Benchmark for YbCu5 (P6/mmm)

Volume. Calculations give 15.68 Å³/atom with BEEF-vdW. Measurements give 14.85 Å³/atom (diffraction) and 14.83 Å³/atom (diffraction).